Measurements on ZnS (F-43m) find a volume of 19.09 Å³/atom (diffraction). Within HSE06, zinc blende ZnS (F4̄3m) is found to have an atomic volume of 19.9 Å³ per atom.

Within HSE06, Ba2Bi (I4/mmm) is found to have an atomic volume of 45.5 Å³ per atom.

BiSr₂LiO (P4/mmm) was studied in PBEsol, where its atomic volume equals 23.4 Å³ per atom.

Within optB88-vdW, ZnLaGe (P6̄m2) is found to have an atomic volume of 23.8 Å³ per atom.

Cu₄NiIr (P4/mmm) was studied in SevenNet-l3i5 (machine-learned potential), where its atomic volume equals 12.2 Å³ per atom.

GaAlMgO₄ (Cmc2₁) was studied in PBE0-1/3, where its atomic volume equals 8.8 Å³ per atom.

Pd₄NbMo (Pmmm) was studied in r2SCAN, where its atomic volume equals 15.2 Å³ per atom.

AuZr₄ (I4/mmm) was studied in HSE06, where its atomic volume equals 21.9 Å³ per atom.

Within AM05, AuPdCa₂ (Fm3̄m) (+1% (110) biaxial strain) is found to have an atomic volume of 22.3 Å³ per atom.

Within PET-MAD-S 1.6 (machine-learned potential), KFr₂I₃ (P3̄m1) is found to have an atomic volume of 56.0 Å³ per atom.

Within r2SCAN, AuKC₂ (P4₂/mmc) is found to have an atomic volume of 24.7 Å³ per atom.

In experiments on SnS (Pnma), the volume is 24.19 Å³/atom (diffraction). Within optB88-vdW, alpha-SnS (Pnma) is found to have an atomic volume of 25.1 Å³ per atom.

Within TPSS, Mg₆GeO₈ (Fm3̄m) (P = 12 GPa) is found to have an atomic volume of 9.3 Å³ per atom.

Au₂Pd₃Ti (Cmmm) was studied in PBEsol, where its atomic volume equals 15.3 Å³ per atom.

CaCu2SiTe4 (I-42m) was studied in PBEsol, where its atomic volume equals 28.7 Å³ per atom.

Within GFN1-xTB (tight binding), B8 AlP (P = 4 GPa) is found to have an atomic volume of 16.8 Å³ per atom.